First-principles data

Task: estimate the GW (G0W0 from r2SCAN) result for CdIn2S4 in Fd-3m (start: r²SCAN).
Answer: calculated energy gap 2.50 eV
Measurements on CdIn2S4 (Fd-3m) find a band gap of 2.2 eV (single crystal, 0 K, electrical measurements).

Task: estimate the r2SCAN+rVV10 result for RbTl4Cl5 in P21.
Answer: calculated energy gap 2.35 eV